Compound & Space group & Case & Functional & Remark & Result & measured \\
\hline
C1 Ta1 Ti1 & P3m1 & - & PET-OMat-S (machine-learned potential) & - & lowest optical phonon frequency at Γ (imaginary shown as negative) 190.5 cm-1 & - \\
C4 Ge1 Pb5 & Imm2 & - & PBEsol+D3(BJ) & doubtful: it includes the strain energy of another functional's geometry & formation energy from the elements 1.30 eV per atom & - \\
YCrO3 & R-3c & -0.5% biaxial strain in the (0001) plane & PET-OMat-S (machine-learned potential) & - & average volume per atom 11.5 Å³ per atom & - \\
Al3 As2 Sb1 & P3m1 & - & PBE+D3(BJ) & - & formation energy from the elements -0.27 eV per atom & - \\
Al1 C1 Gd3 & Pm$\bar{3}$m & - & PBE & - & net magnetization 4.25 μB/atom & - \\
Se8 W3 Zr1 & Pmm2 & uniaxial strain ∥ [001]: +1%, transverse dimensions constant & PBE+D3(BJ) & - & ⟨d$_{NN}$⟩ 2.558 Å; shortest Se nearest-neighbour distance 2.546 Å; distance from selenium to the furthest atom in its first coordination sphere 2.691 Å & - \\
Au3 Rb3 Sb2 & R$\bar{3}$m & - & HSE06@PBE & - & calculated minimum direct band gap 1.669 eV & - \\
CoMn & R-3m & +2.4% shear strain between [11-20] and [0001] & revPBE & - & net magnetization 0.47 μB/atom & - \\
Al4 As3 P1 & Pmm2 & +3% isotropic strain within the (001) plane & r²SCAN+D3(BJ) & - & orientationally averaged effective hole mass (harmonic average) 0.283 mₑ; strain energy E$_{s}$ 14.43 meV atom⁻¹; mean in-plane stress σ$_{∥}$ (positive = tensile) 3.415 GPa & - \\
C3 Si1 Sn6 & R3m & - & PET-OMAD-S (machine-learned potential) & doubtful: it includes the strain energy of another functional's geometry & formation energy from the elements 0.43 eV per atom & - \\
Pb1 Se1 Sn1 Te1 & P2$_{1}$/m & - & PBEsol & - & shortest Te nearest-neighbour distance 3.120 Å; distance from tellurium to the furthest atom in its first coordination sphere 3.211 Å & - \\
zinc-blende copper(I) iodide & - & - & r2SCAN & - & orientationally averaged effective hole mass (harmonic average) 0.494 mₑ & hole mass = 1.4 m_e (γ) \\
Cr1 N4 Ti2 W1 & P$\bar{3}$m1 & lattice fixed to that of WMo$_{2}$CrN$_{4}$ & revPBE & - & net magnetization 0.25 μB/atom & - \\
Li1 Pd1 Pt3 & Cm & - & LDA & doubtful: it includes the strain energy of another functional's geometry & energy relative to the P2/m ordering 96.78 meV atom⁻¹ & - \\
Mg1 S6 Se2 Zn7 & P3m1 & +3% isotropic strain within the (0001) plane & PBEsol & - & average volume per atom 21.2 Å³ per atom & - \\
BAs & - & sheet & PBEsol & - & ionization energy 4.96 eV & - \\
Ca2NiReO6 & I4/m & - & r2SCAN & - & largest atomic spin magnetic moment 1.690 μ_B & - \\
N2 Sc1 Y1 & P3m1 & uniaxially strained by +3% along [0001] & PET-MAD-S 1.6 (machine-learned potential) & - & average volume per atom 13.3 Å³ per atom & - \\
Pb1 Se1 Te1 Zn1 & P3m1 & - & PBEsol & - & orientationally averaged effective hole mass (harmonic average) 0.486 mₑ & - \\
Hf2 N8 Si3 Zr1 & P1 & under biaxial strain of +2% in the (010) plane, other dimensions fixed & optB88-vdW & - & calculated band gap 2.55 eV & - \\
Fe4 Mn1 V1 & P$\bar{6}$m2 & - & rev-vdW-DF2 & doubtful: the average over energy may be far from the value at the Fermi level itself, and can even change the other way & mean density of states in a window of roughly ±0.4 eV centred on E$_{F}$ 1.421 states/eV per atom; DOS spin polarization near E$_{F}$ 0.57 % & - \\
TiCoNiAl & P4mm & - & PBEsol & - & resistivity–mean free path product in the basal plane 10.40 10⁻¹⁶ Ω m²; ρλ product along [001] 6.662 10⁻¹⁶ Ω m² & - \\
In4As3Sb & P3m1 & - & PBE & - & lattice parameter a 4.446 Å; length of lattice vector c 14.62 Å; ρ 5.347 g/cc; ⟨d$_{NN}$⟩ 2.704 Å & - \\
As1 Fe6 Ge1 & R$\bar{3}$m & lattice fixed to that of Ru$_{6}$GeAs & PBEsol & - & ⟨d$_{NN}$⟩ 2.598 Å; mean distance between the Fe site and its first-shell neighbors 2.751 Å & - \\
Bi1 Sr1 & Cmcm & - & PBEsol & - & average volume per atom 35.8 Å³ per atom & - \\
beta-quartz silica & - & +0.8% isotropic strain within the (0001) plane & PET-MAD-S 1.6 (machine-learned potential) & - & average volume per atom 13.8 Å³ per atom & unstrained SiO2 (P6222): volume = 13.23 Å³/atom (diffraction) \\
Ba1 Ge3 O9 Sr2 & P4/mmm & +4.5% isotropic strain within the (110) plane & r2SCAN & - & lattice parameter a 3.901 Å; length of lattice vector c 12.06 Å; ρ 6.114 g/cc; ⟨d$_{NN}$⟩ 2.107 Å; shortest Ba nearest-neighbour distance 2.672 Å; distance from barium to the furthest atom in its first coordination sphere 2.880 Å & - \\
In1 N2 Sc1 & P$\bar{3}$m1 & - & LDA & - & formation energy from the elements -1.39 eV per atom & - \\
Mg1 O2 Zn1 & P3m1 & - & PBE+D3(BJ) & - & formation energy from the elements -2.06 eV per atom & - \\
C1 Ga2 S1 & R3m & uniaxially strained by +1% along [0001] & MACE-MPA-0 (machine-learned potential) & - & strain energy E$_{s}$ 0.622 meV atom⁻¹; uniaxial normal stress (compression negative) 1.246 GPa & - \\
O4 Si1 Sn1 & Cmmm & +0.75% isotropic strain within the (010) plane & GW (G0W0 from LDA) & - & calculated minimum direct band gap 4.032 eV & - \\
Cd1 Se1 Sn2 Te2 & P3m1 & lattice fixed to that of Sn$_{2}$GeSeTe$_{2}$ & PET-OMat-S (machine-learned potential) & - & C$_{11}$ 46.42 GPa; C$_{12}$ 29.72 GPa; C$_{13}$ 14.35 GPa; C$_{33}$ 28.48 GPa; C$_{44}$ -3.07 GPa & - \\